{"compound": "Hg4Se3S", "space_group": "#215", "method": "PBEsol", "unit-cell parameter a [angstrom]": 6.081, "density [g/cm^3]": 7.911, "mean nearest-neighbor separation [angstrom]": 2.600, "smallest first-neighbour distance of sulfur [angstrom]": 2.567, "longest S bond length in the first coordination shell [angstrom]": 2.567}
{"compound": "SnSiO4", "space_group": "Cmmm", "method": "revPBE", "calculated direct band gap [eV]": 1.853}
{"compound": "W2SSe2Te", "space_group": "#156", "system": "P3m1 ordering, 22% unlike pairs", "method": "r2SCAN+D3(BJ)", "average volume per atom [A^3/atom]": 21.0}
{"compound": "vacancy-ordered double perovskite Cs2PbCl6", "space_group": "#225", "method": "MACE-MPA-0+D3(BJ) (machine-learned potential)", "average volume per atom [A^3/atom]": 32.6, "lab value": "volume = 31.39 Å³/atom (diffraction)"}
{"compound": "ScN", "space_group": "Fm-3m", "system": "on the lattice of NbN", "method": "PBEsol", "density of states N(E) averaged over approximately E_F ± 0.2 eV [states/eV per atom]": 0.036}
{"compound": "Fe", "space_group": "#225", "method": "PBE", "density of states N(E) averaged over approximately E_F ± 0.2 eV [states/eV per atom]": 1.614, "mean Fermi velocity ⟨v_F⟩ [10⁵ m/s]": 3.768}
{"compound": "4H-SiC", "space_group": "P63mc", "system": "+1% biaxial strain in the (0001) plane", "method": "PBE", "average electron effective mass [m_0]": 0.35, "lab value": "unstrained SiC (4H, P63mc): electron mass = 0.36 m_e (conductivity)"}
{"compound": "θ-TaN", "space_group": "P-6m2", "system": "+1% biaxial strain in the (0001) plane", "method": "PBEsol", "density of states N(E) averaged over approximately E_F ± 0.2 eV [states/eV per atom]": 0.037, "elastic strain energy [meV per atom]": 5.389, "mean in-plane stress (negative in compression) [GPa]": 7.981}
{"compound": "Al4P2AsSb", "space_group": "#25", "system": "ε_biax = -2% in the (010) plane", "method": "r2SCAN", "average volume per atom [A^3/atom]": 22.5}
{"compound": "ZnSnO3", "space_group": "#62", "method": "PBE", "average electron effective mass [m_0]": 0.15}
{"compound": "In5AlN6", "space_group": "#157", "method": "r2SCAN", "heat of formation [eV per atom]": -0.34}
{"compound": "TaVO5", "space_group": "#6", "method": "PBE", "heat of formation [eV per atom]": -2.49}
{"compound": "BaMg2Pb", "space_group": "#123", "method": "PET-MAD-S 1.6 (machine-learned potential)", "average volume per atom [A^3/atom]": 32.0}
{"compound": "Al4TeSeS2", "space_group": "P3m1", "method": "r2SCAN+D3(BJ)+SOC", "heat of formation [eV per atom]": -0.78}
{"compound": "LiLa4CuO8", "space_group": "#65", "system": "[100] axis strained uniaxially by +2.4%", "method": "LDA", "unit-cell parameter a [angstrom]": 5.301, "b-axis length [angstrom]": 12.92, "lattice constant c [angstrom]": 5.129, "density [g/cm^3]": 7.128, "mean nearest-neighbor separation [angstrom]": 2.102, "smallest first-neighbour distance of copper [angstrom]": 1.802, "lab value": "LiLa4CuO8 (Cmmm): a = 5.251, b = 13.154, c = 5.252 Å (diffraction, on the paper's own axes)"}
{"compound": "In2Ga2SSe3", "space_group": "#156", "system": "ε_biax = -1% in the (0001) plane", "method": "PET-MAD-S 1.6+D3(BJ) (machine-learned potential)", "lowest Γ-point phonon frequency excluding acoustic modes (imaginary reported as negative) [cm⁻¹]": 19.82}
{"compound": "B2CS", "space_group": "#160", "system": "at p = 4.5 GPa", "method": "PET-OMat-S (machine-learned potential)", "average volume per atom [A^3/atom]": 8.8}
{"compound": "Cu2ZnSnS4", "space_group": "#121", "method": "PET-MAD-S 1.6 (machine-learned potential)", "Voigt–Reuss–Hill shear modulus [GPa]": 29.00, "Hill Young's modulus E_H [GPa]": 76.80, "second-order elastic constant C11 [GPa]": 93.59, "second-order elastic constant C12 [GPa]": 63.54, "second-order elastic constant C13 [GPa]": 60.68, "second-order elastic constant C33 [GPa]": 97.50}
{"compound": "In3AlN4", "space_group": "#6", "method": "r2SCAN", "average volume per atom [A^3/atom]": 14.2}
{"compound": "MgPt4Sn", "space_group": "#216", "method": "PBEsol", "remark": "doubtful: it includes the strain energy of another functional's geometry", "heat of formation [eV per atom]": -0.35}
{"compound": "WTe2", "system": "freestanding sheet, under an in-plane biaxial strain of +1%", "method": "WC", "remark": "without LO-TO splitting", "ω_max(Γ) [cm⁻¹]": 241}
{"compound": "InGaN2", "space_group": "#26", "method": "PBE+D3", "average volume per atom [A^3/atom]": 13.8}
{"compound": "Si3CO8", "space_group": "#5", "system": "ε_biax = -1.5% in the (001) plane", "method": "MACE-MPA-0 (machine-learned potential)", "elastic strain energy [meV per atom]": 1.826, "mean in-plane stress (negative in compression) [GPa]": -1.622}
{"compound": "CaTaO3", "space_group": "#221", "method": "PBEsol", "remark": "without LO-TO splitting", "ω_max(Γ) [cm⁻¹]": 683}
{"compound": "TiRuO4", "space_group": "#14", "method": "rSCAN", "density of states N(E) averaged over approximately E_F ± 0.4 eV [states/eV per atom]": 0.392, "spin polarisation near the Fermi level [%]": -72.54, "largest on-site spin moment [μB]": 1.478}
{"compound": "Ga3AlN2As2", "space_group": "#35", "system": "ε_biax = -2% in the (001) plane", "method": "PBEsol", "average volume per atom [A^3/atom]": 15.9}
{"compound": "NiO", "space_group": "#129", "method": "rev-vdW-DF2", "heat of formation [eV per atom]": -0.64, "lab value": "NiO (Fm-3m): formation enthalpy = -244 kJ/mol (298 K)"}
{"compound": "BaHfPt2", "space_group": "Amm2", "method": "PET-OMAD-S (machine-learned potential)", "average volume per atom [A^3/atom]": 25.1}
{"compound": "CaPbZrTiO6", "space_group": "#39", "method": "PBEsol", "remark": "doubtful", "average electron effective mass [m_0]": 0.80}
{"compound": "CaTl2Si2", "space_group": "#99", "system": "(110)-plane biaxial strain: +1%, cell clamped out of plane", "method": "revPBE+D3(BJ)", "elastic strain energy [meV per atom]": 1.517, "mean in-plane stress (negative in compression) [GPa]": 0.745}
{"compound": "stannite-type Cu2FeSnSe4", "system": "[110] axis strained uniaxially by -0.5%", "method": "PBEsol", "mean transverse strain ε_trans [%]": 0.180}
{"compound": "ZrHfSiO6", "space_group": "#17", "system": "P2221 ordering, 100% unlike pairs", "method": "PBEsol", "density [g/cm^3]": 3.513, "mean nearest-neighbor separation [angstrom]": 1.767, "unit-cell parameter a [angstrom]": 5.984, "b-axis length [angstrom]": 6.386, "lattice constant c [angstrom]": 9.743}